Within DFT (LDA), Sb substituting for Bi in a sheet of MgZnBi (1 in 8) (remark: doubtful) is found to have an E_vac − EF of 4.05 eV.
Within rev-vdW-DF2, TiNi in P4/nmm is found to have a calculated band gap of 0.00 eV. When TiNi (phase not stated) is measured, the band gap is 0 eV (metallic, no gap).
Ir substituting for Si in CrB-type ScSi in Cmcm (1 in 14) was studied in DFT (r2SCAN), where its a-axis lattice constant equals 3.984 Å, its b-axis length equals 9.908 Å, its unit-cell parameter c equals 3.699 Å, its average nearest-neighbor distance at the 2-coordinate dopant site equals 2.450 Å and its ΔV_atom/V_atom equals 0.961 %.
Within DFT (LDA), substitutional germanium on the platinum site (next to 10 Pt and 2 V) in VPt8 in I4/mmm, No. 139 (1 out of 24) is found to have a density of states within about 0.4 eV of the Fermi energy of 0.940 states/eV per atom.
Within DFT (r2SCAN), substitutional aluminum on the lead site in PbHfO3 in R3c, No. 161 (1 out of 6) is found to have a total spin moment per cell of 1 μ_B and a largest local spin magnetic moment μ_spin of 0.173 μ_B.
A (001)-oriented surface of NaCl-type ThN (7.7 Å thick layer) was studied in DFT-PBEsol, where its density of states within about 0.2 eV of the Fermi energy equals 0.382 states/eV per atom.
Within CAM-B3LYP, NbVO5 in Pnma is found to have a calculated width of the largest electronic gap close to EF of 6.309 eV and a calculated HOMO-LUMO gap of 6.309 eV.
Within DFT (LDA), a (0001)-oriented surface of Pt8Ag in P-31m, No. 162 (20.4 Å thick layer) is found to have a density of states within about 0.2 eV of the Fermi energy of 1.607 states/eV per atom.
CrCoB in Fmmm, No. 69 was studied in DFT (LDA), where its net magnetic moment μ equals 0.35 μB per atom.
A neutral lead-on-tellurium antisite defect (site 1 of 2) in Pb3CdSeTe3 in Pmmm, No. 47 (periodic cell with 32 atoms) was studied in mBEEF (remark: doubtful: the moment doesn't fit the electron count, so bands are partly filled on this k-mesh), where its total spin moment per cell equals 0.829 μ_B and its largest local spin magnetic moment μ_spin equals 0.122 μ_B.
Ti3VO6 in Pm, No. 6 was studied in DFT (r2SCAN), where its density of states within about 0.4 eV of the Fermi energy equals 0.348 states/eV per atom, its spin polarization near the Fermi level equals -19.45 % and its largest local spin magnetic moment μ_spin equals 1.234 μ_B.
Substitutional arsenic on the germanium site (site 3 of 3) in Rh4Ge3Si in Pm, No. 6 (1 out of 12) was studied in r²SCAN+SOC, where its density of states within about 0.4 eV of the Fermi energy equals 0.410 states/eV per atom.
A neutral calcium interstitial in CaAg8Zn4 in C2/m, No. 12 (periodic cell with 26 atoms) was studied in DFT (LDA), where its density of states within about 0.4 eV of the Fermi energy equals 0.327 states/eV per atom.
The (0001) surface of Ti4Al3 in P63/m (4.5 Å film) was studied in SG4, where its E_vac − EF equals 4.31 eV.
A neutral antimony-on-rhodium antisite defect in LaIrRhSb2 in P4/nmm, No. 129 (supercell size: 30 atoms, reference: pure elements) was studied in DFT-PBEsol, where its E_f equals 1.30 eV.
Substitutional iron on the indium site in hexagonal InN (1 out of 18) was studied in hybrid DFT (HSE06), where its calculated width of the largest electronic gap close to EF equals 0.722 eV, its calculated HOMO-LUMO gap equals 0.722 eV, its total spin moment per cell equals 5 μ_B and its largest local spin magnetic moment μ_spin equals 4.031 μ_B. Experiment gives undoped InN (P63mc) a band gap of 0.7 eV (photoluminescence).